NaBeAs (space group P63/mmc) by vdW-DF3-opt1 → volume 18.5 Å³/atom; vs observed: volume 18.85 Å³/atom (diffraction)
ordered Mg0.5Hg0.5S0.25Se0.75 (space group P3m1) by PET-OMat-S+D3(BJ) (machine-learned potential) → volume 26.8 Å³/atom